First-principles data

| crystal | symmetry | case | measured | functional | result |
|---|---|---|---|---|---|
| ordered In₀.₂Al₀.₈As₀.₂Sb₀.₈ | R3m, #160 | - | - | PET-OMAD-S (machine-learned potential) | elastic stiffness c44 24.40 GPa; ν_VRH 0.265; Vickers hardness (empirical model) 4.185 GPa; longitudinal sound velocity vl (polycrystalline) 4.386 km/s; transverse sound velocity vt of the polycrystalline aggregate 2.480 km/s; θD from elastic constants 267.5 K |
| ordered Cd₀.₄Zn₀.₆S₀.₄Te₀.₆ | R3m, #160 | - | - | DFT (r2SCAN) | orientationally averaged effective hole mass (harmonic average) 0.295 m₀ |
| CsCl-type FeSi | - | at a pressure of 3 GPa | FeSi (P213) at ambient pressure: shear modulus = 116.5 GPa (ultrasonic interferometry with synchrotron X-rays), Young's modulus = 310 GPa | DFT (r2SCAN) | near-Fermi-level density of states (DOS, window half-width ≈ 0.2 eV) 0.322 states/eV per atom; mean carrier speed at the Fermi energy 1.702 10⁵ m/s; G_Hill 138.8 GPa; Young's modulus E in the Hill approximation 358.1 GPa; elastic stiffness c11 515.7 GPa; elastic stiffness c12 168.9 GPa |
| ordered In₀.₅Ga₀.₅Sb₀.₂₅As₀.₇₅ | P3m1, #156 | - | - | SOGGA | E_f -0.14 eV atom⁻¹ |
| Hf₂Ti₂Al₃ | P6/mmm, #191 | - | - | hybrid DFT (HSE06) | compression modulus 123 GPa |
| chalcopyrite ZnSiN₂ | - | at a pressure of 5 GPa | - | GW (G0W0 from r2SCAN) | theoretical minimum direct band gap 4.978 eV |
| BaZnSbH | P3m1, #156 | - | - | DSH | theoretical minimum direct band gap 2.061 eV |
| Ba₂CaF₆ | Immm, #71 | - | - | SevenNet-0 (machine-learned potential) | G_Hill 11.82 GPa; Young's modulus E in the Hill approximation 33.08 GPa; ν_VRH 0.399; longitudinal sound velocity vl (polycrystalline) 4.041 km/s; transverse sound velocity vt of the polycrystalline aggregate 1.658 km/s; θD from elastic constants 211.7 K |